DFT results

crystal & symmetry & case & method & remark & result & lab value \\
\hline
PdB & I4$_1$/amd & - & r2SCAN-L & doubtful: it includes the strain energy of another functional's geometry & energy of formation 0.07 eV/atom & - \\
Sc$_2$Fe$_2$Ge$_3$ & Cmcm & - & PET-OMat-S (machine-learned potential) & without LO-TO splitting & top optical phonon 307 cm-1 & - \\
ScZr$_5$ & Cm & pressurized to 0.5 GPa & DFT-PBEsol & - & volume 22.4 Å³/atom & - \\
Y$_2$Al$_3$Si$_2$ & C2/m & - & DFT (LDA) & doubtful: it includes the strain energy of another functional's geometry & energy of formation -0.61 eV/atom & - \\
NiIn5 & Pmma & - & hybrid DFT (HSE06) & doubtful: it includes the strain energy of another functional's geometry & energy of formation -0.09 eV/atom & - \\
Gd$_2$AgZn & P4/mmm & under biaxial strain of +1% in the (001) plane & hybrid DFT (HSE06) & - & volume 24.6 Å³/atom & - \\
kyanite (Al$_2$SiO$_5$) & - & ε_[010] = +3%, uniaxial & hybrid DFT (HSE06) & - & lattice constant a 5.567 Å; lattice constant b 7.339 Å; lattice constant c 7.821 Å; density 3.601 g/cm³; mean distance to the nearest neighbour 1.717 Å; shortest distance from Al to its first shell of neighbours 1.815 Å & Al2SiO5 (P-1): a = 7.126, b = 7.852, c = 5.572 Å (single crystal, single-crystal X-ray diffraction, on the paper's own axes); unstrained Al2SiO5 (kyanite, P-1): density 3.62 g/cm³ (specific gravity) \\
indium monoantimonide (InSb) & P$\bar{6}$m2 & - & MACE-MPA-0 (machine-learned potential) & - & volume 27.6 Å³/atom & InSb (F-43m): volume 34.12 Å³/atom (diffraction) \\
Pt$_3$Cu$_4$ & R3m & (0001) in-plane biaxial strain of +2%, no out-of-plane cell relaxation & DFT (r2SCAN) & - & density of states within about 0.2 eV of the Fermi level 0.494 states/eV per atom; mean in-plane stress, positive in tension 8.780 GPa & - \\
InGa$_6$P$_3$As$_4$ & R3m & under biaxial strain of +3% in the (0001) plane & DFT-PBEsol & - & volume 23.3 Å³/atom & - \\
PbCr$_2$O$_5$ & P2$_1$/m & - & HSEsol & not the ground state & largest spin moment on one atom 1.656 μB & - \\
V$_3$MnO$_8$ & Cm & - & HISS & - & largest spin moment on one atom 3.498 μB & - \\